GGA-PBEsol gives In4N2PAs (No. 121) (remark: without LO-TO splitting) a highest zone-center phonon of 459 cm⁻¹. DFT-LDA predicts that LiAuH2 (R-3m) has a formation energy of -0.33 eV per atom. HSE06 hybrid DFT gives HfNiP (P-6m2) a formation energy of -1.21 eV per atom. PET-OMAD-S (machine-learned potential) predicts that PtAg3 (No. 123) has an elastic constant C44 of 59.38 GPa, a Poisson's ratio (Hill average) of 0.353, a longitudinal speed of sound in a polycrystal of 3.898 km/s, a transverse speed of sound in a polycrystal of 1.859 km/s and an elastic Debye temperature of 246.6 K. RPA@r2SCAN gives MgMoCu2 (No. 123) (remark: doubtful: it includes the strain energy of another functional's geometry) a formation energy of 0.15 eV per atom. r2SCAN meta-GGA predicts that Pd5Sn7 (No. 107) has a lowest optical phonon at the zone centre (negative if imaginary) of 53.81 cm⁻¹. rSCAN predicts that CaPtAs (No. 187) has a formation energy of -1.11 eV per atom. r2SCAN meta-GGA predicts that Ti3Mo2Si2C7 (No. 160) (-2.25% biaxial strain in (0001), no Poisson relaxation) has an energy relative to the unstrained cell of 17.93 meV/atom and a mean in-plane stress, positive in tension of -10.89 GPa. MACE-MPA-0 (machine-learned potential) predicts that CaYPd4Mg2 (P-6m2) has a lowest optical phonon at the zone centre (negative if imaginary) of 62.25 cm⁻¹. PBEsol+D3(BJ) gives Ca2AuN (R-3m) a computed band gap of 0.60 eV. HISS gives Ni2MnCu (No. 15) (remark: not the ground state; doubtful) a volume of 13.3 Å³ per atom. PET-OMat-S (machine-learned potential) predicts that SrRuO3 (No. 140) has a volume of 12.4 Å³ per atom. Experimentally, SrRuO3 (Pnma) has a volume of 12.08 Å³/atom (diffraction). HSE06 hybrid DFT gives W3S8O (No. 65) (under 2 GPa) (remark: without LO-TO splitting) a highest zone-center phonon of 532 cm⁻¹. WC predicts that In6BiSbTe4 (No. 12) has a density of states within about 0.4 eV of the Fermi level of 0.355 states/eV per atom. GGA-PBEsol gives BaSb2O6 (No. 55) a volume of 13.6 Å³ per atom. Experiment gives BaSb2O6 (P-31m) a volume of 15.59 Å³/atom (294 K, diffraction). PBEsol+D3(BJ) predicts that CSe2 (No. 20) has a computed band gap of 0.80 eV.